DFT results

As measured, ZnS (P63mc) has a band gap of 3.91 eV (2H, 2 K, gap at Gamma). PBE+D3 predicts that wurtzite zinc sulfide has a calculated minimum direct energy gap of 2.425 eV.
r2SCAN meta-GGA predicts that LiCoOS (R3m, #160) (at 8 GPa) has a calculated minimum direct energy gap of 1.551 eV.
HSE06@PBE predicts that In2AlGaO6 (R3, #146) (-2% biaxial strain in the (0001) plane) has a calculated minimum direct energy gap of 3.978 eV.
r2SCAN meta-GGA predicts that GaAl5N6 (R3, #146) has a calculated minimum direct energy gap of 4.264 eV.
As measured, ScN (rock-salt, Fm-3m) has a smallest direct gap of 2.1 eV. B3LYP gives layered hexagonal scandium nitride a calculated minimum direct energy gap of 2.695 eV.
GLLB-SC gives Ga5AlP6 (P3m1, #156) (-1% uniaxial strain along [1-100]) a calculated minimum direct energy gap of 2.302 eV.
In experiments on CaZn2N2 (P-3m1), the band gap is 1.92 eV (trigonal, isostructural to CaMg2N2, ceramic, 300 K, photoluminescence). GW (G₀W₀@PBE) predicts that CaZn2N2 (P-3m1, #164) has a calculated minimum direct energy gap of 1.016 eV.
HSE06@PBE gives ZnSO4 (Pnma) (-1.6% uniaxial strain along [010]) (remark: doubtful: the cell may not be fully relaxed) a calculated minimum direct energy gap of 6.268 eV.